compound, space group, case, method, remark, result, measured
Co2NiSi6, Immm, -, GGA-PBEsol, -, density of states within about 0.2 eV of the Fermi energy 0.243 states/eV per atom, -
HfNbO8Ti2, No. 47, -, LAK, -, density of states within about 0.4 eV of the Fermi energy 0.369 states/eV per atom, -
Cd2HgS2Se, P3m1, -, HSE, -, calculated largest energy gap near the Fermi level 1.055 eV; calculated HOMO-LUMO gap 1.055 eV, -
B1 AlN, -, "(001) surface, t_film = 8.1 Å", rSCAN, -, calculated smallest direct gap 3.798 eV, "AlN (F-43m): smallest direct gap = 5.93 eV (film, spectroscopic ellipsometry)"
HfO4Si, No. 216, "point defect Bi_Hf, 1 in every 4 substituted", DFT-LDA, -, calculated largest energy gap near the Fermi level 3.757 eV; calculated HOMO-LUMO gap 0.323 eV, undoped HfO4Si (amorphous): band gap = 6.0 eV
hexagonal CW, -, "point defect N_C, 1 in every 18 substituted", GGA-PBE, doubtful: it includes the strain energy of another functional's geometry, substitution energy E_sub -1.02 eV, -
CHgOSn, No. 160, "(11-20) surface, t_film = 7.2 Å", SevenNet-0 (machine-learned potential), -, surface energy 0.59 J/m^2, -
GeSb2Te4, R3m, "sheet, 1 layer", rev-vdW-DF2, -, cleavage energy 0.42 J/m^2, -
MoTe4Ti, No. 187, "point defect As_Te (next to 3 Ti), 1 in every 16 substituted", DFT-LDA, -, density of states within about 0.4 eV of the Fermi energy 0.429 states/eV per atom, -
ε-NTi2, -, "neutral point defect v_Ti, 24-atom simulation cell", GGA-PBE, -, density of states within about 0.4 eV of the Fermi energy 0.632 states/eV per atom, -
C2HfSi, No. 156, -, DFT-LDA, doubtful, ⟨ε∞⟩ 12.18; long-wavelength index of refraction (isotropic average) 3.490, -
GaLiS2, No. 164, "(10-10) surface, t_film = 12.2 Å", PBE+D3(BJ), -, electron affinity χ 4.71 eV, -
fcc Pd, -, -, GGA-PBEsol, -, density of states within about 0.2 eV of the Fermi energy 2.256 states/eV per atom; average band velocity magnitude at EF 2.759 10⁵ m/s, -
Pt3Si4Ti, No. 6, "neutral point defect v_Si (site 3 of 4), 32 atoms per supercell, pure elements as reference", PET-OMAD-S (machine-learned potential), -, energy of formation 2.07 eV, -
ordered Hg0.5Cd0.5Se, No. 156, "(11-20) surface, t_film = 6.6 Å", GGA-PBE, -, E_vac − E_VBM 5.70 eV, -
B2 CoAl, Pm-3m, "(110) surface, 7.9 Å film", GGA-PBE, -, work function φ 4.87 eV, -
As4Ca3In2, No. 58, -, GGA-PBEsol, -, calculated smallest direct gap 0.184 eV, -
GaAlAs2, P3m1, "(11-20) surface, 6.1 Å film", MACE-MPA-0+D3(BJ) (machine-learned potential), -, surface energy 0.79 J/m^2, -
ordered AlP0.2As0.8, No. 119, "(100) surface, t_film = 8.0 Å", HSE, -, calculated band gap 1.83 eV, -
hexagonal close-packed Lu, -, "(0001) surface, t_film = 10.9 Å", revPBE, -, density of states within about 0.2 eV of the Fermi energy 2.324 states/eV per atom, -
B12Y, No. 225, -, GGA-PBEsol, -, ΔHf -0.26 eV per atom, -
I6PbSn, No. 146, "2D sheet, 2-layer", HSE06@PBE, -, E_vac − E_VBM 6.61 eV, -
W, Im-3m, "(111) surface, 4.6 Å film", r²SCAN, -, surface energy 3.77 J/m^2, W (Im-3m): mean surface energy = 2.9 J/m²
cubic diamond (C), -, "(111) surface, 22.6 Å slab, dangling bonds saturated with H", r²SCAN, -, electron affinity χ 0.43 eV, -
ordered InSe0.5S0.5, No. 160, "2D sheet, 3-layer", DFT-LDA, doubtful, electron affinity χ 5.35 eV, -
Sn2GeTe3, C2/m, -, PET-OMat-S (machine-learned potential), -, atomic volume 30.8 Å^3/atom, -
arsenopyrite-type RuSbTe, P21/c, "(001) surface, 12.1 Å film", SevenNet-l3i5 (machine-learned potential), -, surface energy 0.73 J/m^2, -
AlB2P3, No. 36, "(110) surface, t_film = 15.5 Å", GGA-PBE, -, electron affinity χ 4.09 eV, -
wurtzite CSn, -, "(11-20) surface, 7.1 Å slab, dangling bonds saturated with H", DFT-LDA, -, "distance between the slab's top and bottom atomic planes, not counting H 5.293 Å; minimum pair distance r_min (H atoms omitted) 2.146 Å", -
AlNi, No. 166, "(10-10) surface, t_film = 5.5 Å", EAM (force field), -, surface energy 1.79 J/m^2, -
MoS2Te2W, No. 8, -, r2SCAN+D3(BJ), -, atomic volume 22.2 Å^3/atom, -
Cu3Ni2, No. 71, -, optB88-vdW, doubtful: it includes the strain energy of another functional's geometry, ΔHf 0.03 eV per atom, -